Simulation summary

PBE gives Tl3NbSe4 [I-43m] (-2% biaxial strain in the (110) plane) an atomic volume of 31.9 A^3/atom.

PET-OMat-S (machine-learned potential) gives La2FeAlO6 [P4/mmm] an atomic volume of 11.3 A^3/atom.

PBEsol predicts that Hf2TiO6 [I4/mmm] (P = 8 GPa) has an atomic volume of 9.9 A^3/atom.

GFN1-xTB (tight binding) gives SnSi3C2Ge2 [Pmm2] an atomic volume of 17.0 A^3/atom.

PET-OMat-S (machine-learned potential) predicts that Mg3ZnO4 [C2/m] (biaxial ε∥ = +1%, (001) plane) has an atomic volume of 9.9 A^3/atom.

PBEsol gives CoNiO2 [R-3m] (-3.6% biaxial strain in the (0001) plane) an atomic volume of 8.6 A^3/atom.

LDA+U gives H4CoO2BrCl [Cm] (ferromagnetic (110) planes stacked antiferromagnetically) an atomic volume of 12.0 A^3/atom.

vdW-DF-C09 predicts that CdCl2-type cobalt dichloride (uniaxially strained by +1.6% along [11-20]) has an atomic volume of 18.4 A^3/atom. As measured, unstrained CoCl2 (R-3m) has a volume of 21.09 Å³/atom (diffraction).